the (11-20) NbSi3C4 surface (space group R3m) (7.8 Å thick) was studied in r2SCAN+rVV10 (remark: doubtful: it includes the strain energy of another functional's geometry), where its γ_surf equals 2.5 J m-2.

Within DFT (PBEsol), the (010) ordered Hf0.5Ti0.5O2 surface (space group Pc) (9.4 Å thick) is found to have an ionisation energy of 7.6 eV.

the (110) zincblende Sn0.5Ge0.5 surface (11.0 Å layer with hydrogen surface passivation) was studied in DFT (LDA) (remark: doubtful: it includes the strain energy of another functional's geometry), where its γ (relative to bulk and molecular H2) equals 0.374 J m-2.

The (11-20) surface of Ga2AsSb (space group P3m1) (4.2 Å film) was studied in DFT (r2SCAN), where its γ_surf equals 0.4 J m-2.

The (11-20) surface of ScZnInO4 (space group R3m) (3.4 Å film) was studied in DFT (PBE), where its mean distance to the closest neighbouring atom equals 1.978 Å, its separation of the film's two opposite outermost atomic planes equals 2.538 Å and its shortest interatomic distance d_min equals 1.919 Å.

Within HSEsol, the (010) Al2InAs3 surface (space group Imm2) (18.7 Å thick) is found to have a theoretical direct gap Eg,dir of 1.806 eV.

Within CHGNet 0.3.0 (machine-learned potential), the (110) ZnBeO2 surface (space group I-42d) (4.5 Å thick) is found to have a γ_surf of 0.8 J m-2.

Neutral H_i in zincblende cadmium sulfide (32-atom supercell, S-rich conditions) was studied in DFT (PBE) (remark: doubtful: it includes the strain energy of another functional's geometry), where its defect formation enthalpy ΔHf equals 2.0 eV.

A neutral O vacancy (4-fold site) in InMnO3 (space group P63/mmc) (30-atom cell) was studied in DFT (PBEsol) (remark: not the ground state), where its electronic density of states near the Fermi level (within about 0.4 eV) equals 0.187 states/eV per atom, its spin polarization near the Fermi level equals 14.44 %, its total spin moment ms of the cell equals 22.98 μ_B and its highest spin magnetic moment among all atomic sites equals 3.268 μ_B.

Within DFT (PBE), P_N in ZrHf2CN (space group R3m) (1 out of 7) is found to have a unit cell dimension a of 3.314 Å, a c of 23.73 Å, an average distance from the impurity site to the 6 nearest atoms of 2.463 Å and a volume change per atom of 2.519 %.

Experimentally, Li2H2SeO5 (P21) has a volume of 11.30 Å³/atom (293 K, diffraction). Within PBE+D3(BJ), Li2H2SeO5 (space group P21) is found to have a volume per atom of 11 Å^3/atom.

A film with its surfaces parallel to the (100) planes of TiO2 (titanium dioxide) (t ≈ 14 Å, outermost O atoms replaced with Se) was studied in rVV10, where its vacuum work function equals 5.6 eV.

A two-dimensional (2D) nanosheet of ZrHfSe2Te2 (space group P2/m) (1 monolayer) was studied in rVV10, where its electronic density of states near the Fermi level (within about 0.2 eV) equals 0.147 states/eV per atom.

Within RPBE, ScLuLa2O6 (space group Pm) (remark: doubtful: it includes the strain energy of another functional's geometry) is found to have an energy relative to the composition-weighted average of LaLuO3 and LaScO3 in their P21/m forms of 6.367 meV per atom.

Within DFT (PBEsol), NiCu6Ti (space group Pmm2) is found to have a volume per atom of 12 Å^3/atom.

N_O in ZrLi8O6 (space group R-3) (8.33% N doping) was studied in DFT (PBEsol), where its unit cell dimension a equals 5.480 Å, its c equals 15.51 Å, its average distance from the impurity site to the 7 nearest atoms equals 2.114 Å and its volume change per atom equals 1.437 %.

Within PET-MAD-S 1.6 (machine-learned potential), the (11-20) surface of Ga3Al2Sb5 (space group R3m) (6.6 Å film) is found to have a γ_surf of 0.6 J m-2.

Within DFT (LDA), neutral Va_Al in AlTaO4 (aluminum tantalate) (space group C2/m) (36-atom simulation cell) is found to have a total spin moment ms of the cell of 3 μ_B and a highest spin magnetic moment among all atomic sites of 0.707 μ_B.

Experiment gives ZrC (Fm-3m) a volume of 12.98 Å³/atom (298 K, diffraction). Within DFT (PBE), rocksalt zirconium carbide is found to have a volume per atom of 13 Å^3/atom.

Within PBE+D3, the (11-20) surface of Si2CGe (space group R3m) (7.1 Å film) (remark: doubtful: it includes the strain energy of another functional's geometry) is found to have a γ_surf of 1.3 J m-2.

Within DFT (PBE), the (11-20) 2H-AlAuO2 surface (4.4 Å thick) is found to have an electron affinity χ of 4.1 eV.

Within DFT (PBEsol), the (010) Co2Fe3 surface (space group Fmmm) (6.0 Å thick) is found to have a mean distance to the closest neighbouring atom of 2.390 Å, a separation of the film's two opposite outermost atomic planes of 4.014 Å and a shortest interatomic distance d_min of 2.354 Å.

Within DFT (PBEsol), the (010) surface of VW3 (space group Cmmm) (4.4 Å film) is found to have an electronic density of states near the Fermi level (within about 0.2 eV) of 1.326 states/eV per atom.

the (10-10) TaBaS3 surface (space group P63/mmc) (5.9 Å thick) was studied in DFT (PBE) (remark: doubtful), where its electronic density of states near the Fermi level (within about 0.2 eV) equals 0.339 states/eV per atom.